DFT results

Task: estimate the r2SCAN result for Hf7Si8V (Pmmm).
Answer: density 9.354 g cm⁻³, mean nearest-neighbour distance 2.667 Å, lattice constant a 3.795 Å, unit-cell edge length b 7.557 Å, lattice parameter c 9.439 Å and V-site bond length averaged over the 12 nearest neighbours 2.841 Å

Task: estimate the PBE result for zinc blende HgO.
Answer: mean atomic volume 18.7 Å³/atom
In the lab, HgO (Imm2) shows a volume of 16.13 Å³/atom (diffraction).

Q: What does PBE+D3(BJ) give for GaIn3Se4 (P3m1)?
A: The mean atomic volume is 28.0 Å³/atom.

Task: estimate the PBEsol result for AlC2GaSc6 (P4/mmm) (remark: doubtful).
Answer: density of states within about 0.2 eV of the Fermi energy 0.193 states/eV per atom